First-principles data

compound; space group; case; method; remark; result; lab value
YNi2Si2; I4/mmm; silver-for-nickel substitution (Ag_Ni), site fraction 1/10; PBEsol; -; density of states within about 0.4 eV of the Fermi level 0.566 states/eV per atom; -
IrRhAl4; I4/mmm; neutral rhodium vacancy (V_Rh), relative to the pure elements, supercell of 24 atoms; PET-OMat-S (machine-learned potential); -; formation energy 2.9 eV; -
CrO3; Ama2; -; r²SCAN+rVV10; -; formation energy -1.7 eV per atom; formation enthalpy = -578 kJ/mol (298 K)
β-Nb3Br8; -; freestanding sheet, 2 monolayers; HSE06@PBE; -; electron affinity 4.0 eV; -
HfO2; Pca21; (100) surface, 10.5 Å film; HSE06@PBE; -; calculated smallest direct gap 5.957 eV; bulk HfO2 (phase not stated): smallest direct gap = 5.9 eV
Sc2PtZn; -; (110)-oriented slab, ~9 Å thick; PBEsol; -; "lattice constant a 4.627 Å; lattice constant b 6.544 Å; mean distance to the nearest neighbour 2.707 Å; height between the outermost atoms 7.165 Å"; -
IrPtCu2Al8; C222; Sn substituting for Al (next to 11 Al, 2 Cu and 2 Ir), 1 in 24; PBEsol; -; density of states within about 0.4 eV of the Fermi level 0.395 states/eV per atom; -
α-MoB2(10-11) surface; P6/mmm; thickness t = 8.2 Å; r2SCAN; -; density of states within about 0.2 eV of the Fermi level 0.454 states/eV per atom; -
Al3Se2S; -; freestanding sheet; LDA; -; ionization energy 6.0 eV; -
Sn5S7Se3; Cm; freestanding sheet, 2 monolayers; optB88-vdW; doubtful; electron affinity 5.7 eV; -
NiAs-type SnCu(10-10) surface; P6_3/mmc; thickness t = 7.3 Å; LDA; -; work function 4.3 eV; -
In4ScAlAs6; P3m1; -; PBE+rVV10L; doubtful: it includes the strain energy of another functional's geometry; formation energy -0.3 eV per atom; -
Zn2TeSe; P-4m2; -; PBEsol+D3(BJ); -; calculated band gap 0.8 eV; ZnSe0.5Te0.5 (alloy, F-43m): band gap = 2.12 eV
Ba3SrCa2Mo2O12; P-4m2; -; HSE06@PBE; -; calculated band gap 3.9 eV; -
AgInS2; Pna2_1; -; r2SCAN; -; volume 25 Å³ per atom; volume = 24.22 Å³/atom (diffraction)
TiSi; Cmmm; Zr substituting for Ti, 6.25% Zr; LDA; -; "lattice constant a 3.604 Å; lattice constant b 4.125 Å; lattice constant c 3.776 Å; mean distance from the doped site to its 12 nearest neighbours 2.784 Å; change in volume per atom 1.589 %"; -
Te; -; (10-11) film, about 15 Å thick, with S for the outermost Te; PBE; -; calculated band gap 0.0 eV; -
CsCl-type NiAl(110) surface; -; thickness t = 14.3 Å; LDA; doubtful: it includes the strain energy of another functional's geometry; surface energy 2.0 J/m²; -
Y2O3(0001) surface; R-3c; thickness t = 12.7 Å; HSE06@PBE; -; calculated band gap 3.7 eV; bulk Y2O3 (Ia-3): band gap = 5.6 eV (approximate value)
ZrTi3N4Cl4; Cmm2; freestanding sheet, 2 monolayers; PBE+D3(BJ); -; cleavage energy 0.3 J/m²; -
LuIn3(111) surface; Pm-3m; thickness t = 7.8 Å; revPBE+D3(BJ); -; calculated band gap 0.0 eV; bulk LuIn3 (AuCu3 type, Pm-3m): band gap = 0 eV (a metal, no gap)
Li2ZnGeO4; C2/m; -; PBEsol; -; "hole mass (harmonic mean over directions) 1.408 m_e; shear modulus (Hill average) 57.65 GPa; Young's modulus (Hill average) 149.1 GPa"; -
Y3InAlN5; Imm2; -; SevenNet-l3i5 (machine-learned potential); -; formation energy -1.1 eV per atom; -
Sn2SSe; Amm2; freestanding sheet, 2 monolayers; LDA; -; cleavage energy 0.4 J/m²; -